First-principles data

Calculations on RhPdZnAl [P4mm] (at 6 GPa) with r2SCAN meta-GGA yield a lowest optical-branch frequency at the BZ center (negative for an imaginary mode) of 133.4 cm⁻¹.
Calculations on gallium monosulfide (GaS) [Pnnm] with r²SCAN+D4 yield a lowest optical-branch frequency at the BZ center (negative for an imaginary mode) of 65.96 cm⁻¹, a one-third of the trace of the high-frequency dielectric tensor of 6.473 and a long-wavelength index of refraction (isotropic average) of 2.544. When GaS (P63/mmc) is measured, the refractive index is 2.715 (at 633 nm). When GaS (hexagonal, P63/mmc) is measured, the electronic permittivity is 5.3 (along c).
With r2SCAN meta-GGA, we obtain for PdCu [P-6m2] (remark: without LO-TO splitting) an ω_max(Γ) of 243 cm⁻¹.
With DFT (PBEsol), we obtain for MnCoRuSn [Pmmm] a magnetic moment of 1.01 Bohr magnetons per atom.
Calculations on PdSrF6 [R-3m] with DFT (PBEsol) yield a static dielectric constant ε0 of 12.3.
Calculations on YCsSTe [R3m] with TM yield a hole conductivity effective mass (directional harmonic mean) of 0.430 m_e.
Calculations on AgNi2Sb [Fm-3m] (on the lattice of Ni2CuSb) with r2SCAN meta-GGA yield a lowest optical-branch frequency at the BZ center (negative for an imaginary mode) of 183.9 cm⁻¹.
Calculations on Sn2Ge2S2TeSe [Pm] with r²SCAN+rVV10 yield a Se–neighbour distance averaged over the 3 closest atoms of 2.575 Å and a Te–neighbour distance averaged over the 3 closest atoms of 2.743 Å.
Calculations on Cu3Mg2Sb [P-3m1] with DFT-LDA yield a density of states N(E) averaged over approximately EF ± 0.2 eV of 0.293 states/eV per atom.
With rMS-RPBEl, we obtain for RuNbSi [P-6m2] a density of states N(E) averaged over approximately EF ± 0.2 eV of 0.500 states/eV per atom and a Fermi velocity averaged over the Fermi surface of 5.583 10⁵ m/s.
Calculations on caesium nitrate (CsNO3) [Pmmn] (+1% biaxial strain in the (100) plane) with SOGGA yield a mean atomic volume of 17.4 Å^3/atom. In experiments on unstrained CsNO3 (P31), the volume is 17.70 Å³/atom (diffraction).
With rev-vdW-DF2, we obtain for Pd2Pt2Te6SeS [Cm] a density of states N(E) averaged over approximately EF ± 0.4 eV of 0.463 states/eV per atom.
Calculations on aluminium orthovanadate (AlVO4) [Fd-3m] with r²SCAN+D3(BJ)-ATM (remark: without LO-TO splitting) yield an ω_max(Γ) of 997 cm⁻¹.
With SevenNet-l3i5 (machine-learned potential), we obtain for MnTi3Mo2 [R-3m] (on the lattice of Ta2Ti3Mn) a lowest optical-branch frequency at the BZ center (negative for an imaginary mode) of 77.33 cm⁻¹.
With vdW-DF2, we obtain for TlKH2F4 [I422] a mean atomic volume of 15.3 Å^3/atom.
With r2SCAN meta-GGA, we obtain for SnAg2TeO6 [R3] a computed smallest direct gap of 0.612 eV.